Calculated properties

Within r²SCAN, TiMoGe2Si2 (F222) is found to have a volume of 14.6 Å³/atom.

In experiments on MgH2O2 (P-3m1) at ambient pressure, the volume is 8.15 Å³/atom (diffraction). Within r²SCAN+D3(BJ), brucite MgH2O2 (under 6 GPa pressure) is found to have a volume of 7.1 Å³/atom.

In the lab, Li (Fm-3m) shows a volume of 21.35 Å³/atom (diffraction). Within PBEsol, Li (Fm-3m) is found to have a volume of 20.2 Å³/atom.

Experimentally, Pd (Fm-3m) at ambient pressure has a volume of 14.71 Å³/atom (diffraction). Pd (Fm-3m) (under 8 GPa pressure) was studied in GFN1-xTB (tight binding), where its volume equals 15.1 Å³/atom.

In experiments on unstrained Rb2Se (Fm-3m), the volume is 42.97 Å³/atom (diffraction). Within LDA, antifluorite Rb2Se (Fm-3m) (-0.75% biaxial strain in the (001) plane) is found to have a volume of 39.5 Å³/atom.

Within PBEsol, Al2BAs3 (I-4m2) (remark: doubtful) is found to have a volume of 19.7 Å³/atom.

As measured, Mg2SiO4 (Fd-3m) has a volume of 9.36 Å³/atom (diffraction). ringwoodite (Mg2SiO4) was studied in revTPSS, where its volume equals 9.5 Å³/atom.

As measured, NiSi2 (Fm-3m) has a volume of 13.17 Å³/atom (diffraction). Within r²SCAN, NiSi2 (Fm-3m) is found to have a volume of 13.0 Å³/atom.

Experiment gives NaH (Fm-3m) a volume of 14.53 Å³/atom (diffraction). NaH (Fm-3m) was studied in PBE, where its volume equals 14.3 Å³/atom.

Measurements on TlBr (Pm-3m) find a volume of 31.52 Å³/atom (diffraction). NaCl-type TlBr was studied in PBEsol, where its volume equals 35.1 Å³/atom.

When CuAl (C2/m) is measured, the volume is 14.03 Å³/atom (diffraction). Within PET-OMAD-S (machine-learned potential), CuAl (P4/nmm) is found to have a volume of 13.3 Å³/atom.

As measured, KLaS2 (R-3m) has a volume of 28.79 Å³/atom (300 K, diffraction). Within rSCAN, KLaS2 (R-3m) is found to have a volume of 29.0 Å³/atom.

Experiment gives CdTiO3 (R-3) a volume of 11.85 Å³/atom (diffraction). Within PET-OMAD-S (machine-learned potential), ilmenite CdTiO3 (R-3) is found to have a volume of 11.7 Å³/atom.

In the lab, CuAu (P4/mmm) shows a volume of 14.39 Å³/atom (diffraction). Within vdW-DF-cx, L10 CuAu is found to have a volume of 14.4 Å³/atom.

Within PET-OMAD-S (machine-learned potential), CsRb3Pd2C4 (Cm) is found to have a volume of 26.4 Å³/atom.

Experiment gives AgIn2 (I4/mcm) at ambient pressure a volume of 22.17 Å³/atom (diffraction). φ-AgIn2 (I4/mcm) (at 1 GPa) was studied in PET-OMAD-S (machine-learned potential), where its volume equals 21.4 Å³/atom.

VLuS4 (I41/amd) was studied in PBEsol, where its volume equals 22.4 Å³/atom.

SnSi3 (P-4m2) (-0.8% uniaxial strain along [100]) was studied in GFN1-xTB (tight binding), where its volume equals 24.0 Å³/atom.

Experimentally, unstrained ZnO (P63mc) has a volume of 11.90 Å³/atom (293 K, diffraction). wurtzite ZnO (P63mc) ((0001) in-plane biaxial strain of +1%) was studied in MACE-MPA-0 (machine-learned potential), where its volume equals 12.5 Å³/atom.

When BN (F-43m) is measured, the volume is 5.91 Å³/atom (diffraction). w-BN (P63mc) was studied in PET-OMAD-S (machine-learned potential), where its volume equals 5.9 Å³/atom.

As measured, ScRu (Pm-3m) has a volume of 16.43 Å³/atom (diffraction). Within LDA, B2 ScRu (Pm-3m) is found to have a volume of 15.5 Å³/atom.

Within LDA, AlBaSiH (P3m1) is found to have a volume of 19.9 Å³/atom.

Experimentally, Re (P63/mmc) at ambient pressure has a volume of 14.71 Å³/atom (diffraction). hcp Re (P63/mmc) (under 8 GPa pressure) was studied in PBEsol, where its volume equals 14.3 Å³/atom.

Experiment gives unstrained Ti2N (P42/mnm) a volume of 12.37 Å³/atom (diffraction). anti-rutile Ti2N (+0.8% uniaxial deformation along [110]) was studied in CHGNet 0.3.0 (machine-learned potential), where its volume equals 12.4 Å³/atom.

Within LDA, InAgNi2 (Fm-3m) is found to have a volume of 13.7 Å³/atom.

When ZnZr (Pm-3m) is measured, the volume is 18.56 Å³/atom (diffraction). B2 ZnZr was studied in PBEsol, where its volume equals 17.9 Å³/atom.

SiGe (P-6m2) was studied in WC, where its volume equals 21.4 Å³/atom.

Experimentally, IrSi (Pnma) has a volume of 13.99 Å³/atom (diffraction). Within PBEsol, MnP-type IrSi (Pnma) is found to have a volume of 14.0 Å³/atom.

In experiments on CdO (Fm-3m), the volume is 12.94 Å³/atom (diffraction). Within TPSS, B1 CdO is found to have a volume of 13.3 Å³/atom.

Within PBEsol, HfTi2ZrN4 (P4mm) is found to have a volume of 10.6 Å³/atom.

B2 CdCa was studied in optB88-vdW, where its volume equals 27.7 Å³/atom.

HfAu2Sn (Fm-3m) was studied in MACE-MPA-0 (machine-learned potential), where its volume equals 20.4 Å³/atom.